r²SCAN gives R-Nb2O5 (C2/m) (+1% uniaxial strain along [010]) a unit cell dimension a of 12.83 Å, a cell length b of 3.861 Å, a c of 3.980 Å, a density of 4.478 g cm⁻³, a mean nearest-neighbour distance of 1.858 Å and a shortest Nb–neighbor distance in the first coordination shell of 1.774 Å. Measurements on unstrained Nb2O5 (phase not stated) find a density of 4.47 g/cm³ (given as specific gravity).
r²SCAN predicts that Al₂In₃P₄Sb (R3m) (+4.5% biaxial strain in the (0001) plane) has a unit cell dimension a of 4.317 Å, a c of 50.03 Å, a density of 3.974 g cm⁻³, a mean nearest-neighbour distance of 2.532 Å, a shortest Sb–neighbor distance in the first coordination shell of 2.650 Å and a maximum first-shell Sb–neighbour separation r_max of 2.743 Å.
r²SCAN gives Ba₂O₆PtZr (Fm3̄m) a unit cell dimension a of 8.211 Å, a density of 7.883 g cm⁻³ and a mean nearest-neighbour distance of 2.205 Å.
r²SCAN gives InGa2Al3P6 (P3m1) a unit cell dimension a of 3.905 Å, a c of 19.34 Å, a density of 3.389 g cm⁻³ and a mean nearest-neighbour distance of 2.383 Å.
rVV10 gives Ga₃S₂SeTe₃Tl₃ (P1) (at 2 GPa) a unit cell dimension a of 6.199 Å, a cell length b of 6.435 Å, a c of 8.750 Å, a density of 6.980 g cm⁻³, a mean nearest-neighbour distance of 2.557 Å and a shortest S–neighbor distance in the first coordination shell of 2.276 Å.
GGA-PBEsol predicts that BaCdInPt₂ (F222) (remark: doubtful: the k-mesh, or the interpolation on it, may be too coarse) has a unit cell dimension a of 6.247 Å and a cell length b of 6.264 Å.
r²SCAN gives AsBeCs₂PRb₂ (R3m) (+2.25% biaxial strain in the (0001) plane) a unit cell dimension a of 6.078 Å, a c of 27.14 Å, a density of 3.164 g cm⁻³, a mean nearest-neighbour distance of 2.942 Å, a shortest P–neighbor distance in the first coordination shell of 1.985 Å and a maximum first-shell P–neighbour separation r_max of 1.985 Å.
r²SCAN gives NbTi2SiC4 (P3m1) a unit cell dimension a of 3.273 Å, a c of 10.90 Å, a density of 4.346 g cm⁻³ and a mean nearest-neighbour distance of 1.990 Å.
GGA-PBEsol predicts that Br₃Cd₂Cl₃ (C2) has a unit cell dimension a of 12.03 Å, a cell length b of 6.221 Å, a c of 9.172 Å, a density of 3.356 g cm⁻³, a mean nearest-neighbour distance of 2.473 Å and a lattice parameter β (conventional cell) of 124.6 degrees.
r²SCAN predicts that ScHfIr2 (Cmmm) has a unit cell dimension a of 6.247 Å, a cell length b of 6.956 Å, a c of 3.128 Å, a density of 14.85 g cm⁻³ and a mean nearest-neighbour distance of 2.812 Å.
r²SCAN gives ZrNb3CN3 (Amm2) a unit cell dimension a of 3.176 Å, a cell length b of 8.988 Å, a c of 6.327 Å, a density of 7.797 g cm⁻³ and a mean nearest-neighbour distance of 2.179 Å.
r²SCAN gives O₈Sr₆Zr (Fm3̄m) (at 6 GPa) a unit cell dimension a of 9.972 Å, a density of 4.989 g cm⁻³, a mean nearest-neighbour distance of 2.321 Å, a shortest O–neighbor distance in the first coordination shell of 2.125 Å, a maximum first-shell O–neighbour separation r_max of 2.493 Å and a volume change of -5.523 %.
r²SCAN predicts that Ta2Si (I4/mcm) (+1.2% biaxial strain in the (110) plane) has a unit cell dimension a of 6.183 Å, a c of 5.104 Å, a density of 13.28 g cm⁻³, a mean nearest-neighbour distance of 2.612 Å, a shortest Ta–neighbor distance in the first coordination shell of 2.627 Å and a maximum first-shell Ta–neighbour separation r_max of 3.302 Å. Measurements on unstrained Ta2Si (Al2Cu type, tetragonal, I4/mcm) find a = 6.157, c = 5.039 Å. Measurements on unstrained Ta2Si (tetragonal, I4/mcm) find a density of 13.54 g/cm³ (X-ray density).
r²SCAN gives AlGa₂P₃ (I4̄m2) (+3% biaxial strain in the (001) plane) a unit cell dimension a of 3.977 Å, a c of 15.90 Å, a density of 3.425 g cm⁻³, a mean nearest-neighbour distance of 2.388 Å, a shortest Al–neighbor distance in the first coordination shell of 2.386 Å and a maximum first-shell Al–neighbour separation r_max of 2.386 Å.
r²SCAN predicts that GeSe2O6 (P21/c) (-0.5% biaxial strain in the (100) plane) has a unit cell dimension a of 5.069 Å, a cell length b of 6.845 Å, a c of 8.786 Å, a density of 4.290 g cm⁻³, a mean nearest-neighbour distance of 1.734 Å and a shortest O–neighbor distance in the first coordination shell of 1.710 Å. In experiments on unstrained GeSe2O6 (α, monoclinic, P21/c), the density is 4.336 g/cm³ (single crystal, X-ray density from lattice parameters).
r²SCAN gives antiperovskite AlCLa₃ a unit cell dimension a of 5.216 Å, a density of 5.332 g cm⁻³, a mean nearest-neighbour distance of 2.824 Å and an average nearest-neighbor distance around La (CN = 2) of 2.608 Å.
r²SCAN gives CuNbO₃ (C2/m) (+0.8% biaxial strain in the (001) plane) a unit cell dimension a of 9.620 Å, a cell length b of 8.618 Å, a c of 6.730 Å, a density of 4.868 g cm⁻³, a mean nearest-neighbour distance of 1.838 Å and a shortest O–neighbor distance in the first coordination shell of 1.786 Å. When CuNbO3 (C2/m) is measured, a = 9.499, b = 8.439, c = 6.768 Å (powder X-ray diffraction, on the paper's own axes).
GGA-PBEsol gives AgCu₂Ni (P4mm) a unit cell dimension a of 2.696 Å, a c of 6.828 Å, a density of 9.829 g cm⁻³ and a mean nearest-neighbour distance of 2.495 Å.
r²SCAN gives AsLa₂Sb (R3̄m) a unit cell dimension a of 4.502 Å, a c of 22.20 Å, a density of 6.067 g cm⁻³, a mean nearest-neighbour distance of 3.160 Å and an average nearest-neighbor distance around As (CN = 6) of 3.129 Å.
r²SCAN gives InAl3Sb2As2 (Cm) a unit cell dimension a of 14.19 Å, a cell length b of 4.254 Å, a c of 7.365 Å, a density of 4.469 g cm⁻³, a mean nearest-neighbour distance of 2.556 Å and a lattice parameter β (conventional cell) of 99.97 degrees.
r2SCAN+rVV10 gives Ge₃Sb₂SeTe₅ (R3m) a unit cell dimension a of 4.154 Å, a c of 63.44 Å, a density of 6.193 g cm⁻³ and a mean nearest-neighbour distance of 2.869 Å.
r²SCAN gives GaNY₃ (Pm3̄m) a unit cell dimension a of 4.737 Å, a density of 5.476 g cm⁻³, a mean nearest-neighbour distance of 2.565 Å and an average nearest-neighbor distance around Ga (CN = 12) of 3.349 Å.
r²SCAN predicts that InN₂Sc (P3m1) has a unit cell dimension a of 3.553 Å, a c of 5.492 Å, a density of 5.193 g cm⁻³, a mean nearest-neighbour distance of 2.123 Å, a shortest In–neighbor distance in the first coordination shell of 2.158 Å and a maximum first-shell In–neighbour separation r_max of 2.185 Å.
r²SCAN gives OTi₆ (P3̄1m) a unit cell dimension a of 5.103 Å, a c of 4.726 Å, a density of 4.723 g cm⁻³, a mean nearest-neighbour distance of 2.088 Å, a shortest Ti–neighbor distance in the first coordination shell of 2.088 Å and a maximum first-shell Ti–neighbour separation r_max of 2.088 Å. Experiment gives it a = 5.13, c = 4.74 Å (diffraction).
r2SCAN+D3(BJ) predicts that PtSe₂ (R3̄m) (at 2 GPa) has a unit cell dimension a of 3.670 Å, a c of 16.58 Å, a density of 9.092 g cm⁻³, a mean nearest-neighbour distance of 2.499 Å, a shortest Se–neighbor distance in the first coordination shell of 2.499 Å and a maximum first-shell Se–neighbour separation r_max of 2.499 Å. In the lab, PtSe2 (P-3m1) at ambient pressure shows a density of 9.53 g/cm³.
HSE gives Cs₂F₆Pb (P3̄m1) a unit cell dimension a of 6.501 Å, a c of 5.125 Å, a density of 5.196 g cm⁻³, a mean nearest-neighbour distance of 2.315 Å and an average nearest-neighbor distance around Cs (CN = 12) of 3.272 Å.
r²SCAN predicts that CdHgMg₂Se₄ (I4̄2m) has a unit cell dimension a of 6.072 Å, a c of 12.01 Å, a density of 5.081 g cm⁻³, a mean nearest-neighbour distance of 2.598 Å and an average nearest-neighbor distance around Mg (CN = 4) of 2.576 Å.
r²SCAN predicts that Cu₃S₄Sb (P4̄3m) (-2.4% uniaxial strain along [111]) has a unit cell dimension a of 5.357 Å, a density of 4.762 g cm⁻³, a mean nearest-neighbour distance of 2.296 Å, a shortest Cu–neighbor distance in the first coordination shell of 2.275 Å, a maximum first-shell Cu–neighbour separation r_max of 2.286 Å and a mean ε_trans of 0.742 %. In the lab, unstrained Cu3S4Sb (famatinite, I-42m) shows a density of 4.58 g/cm³.
r²SCAN predicts that CuMg₃Rh₂ (P4/mmm) has a unit cell dimension a of 3.150 Å, a c of 8.984 Å, a density of 6.375 g cm⁻³ and a mean nearest-neighbour distance of 2.656 Å.
r²SCAN gives orthorhombic perovskite InLaO₃ a unit cell dimension a of 5.950 Å, a cell length b of 8.250 Å, a c of 5.735 Å, a density of 7.119 g cm⁻³, a mean nearest-neighbour distance of 2.209 Å and an average nearest-neighbor distance around La (CN = 8) of 2.630 Å. In experiments on it, a = 5.933, b = 8.22, c = 5.712 Å (powder XRD, on the paper's own axes).
r²SCAN predicts that Ga₃LaSc₂ (P4/mmm) (+1.6% biaxial strain in the (001) plane) has a unit cell dimension a of 3.524 Å, a c of 10.37 Å, a density of 5.648 g cm⁻³, a mean nearest-neighbour distance of 2.974 Å, a shortest Ga–neighbor distance in the first coordination shell of 2.907 Å and a maximum first-shell Ga–neighbour separation r_max of 3.524 Å.
r²SCAN gives Hf₂RhZr (P4/mmm) a unit cell dimension a of 3.279 Å, a c of 7.353 Å, a density of 11.58 g cm⁻³ and a mean nearest-neighbour distance of 2.890 Å.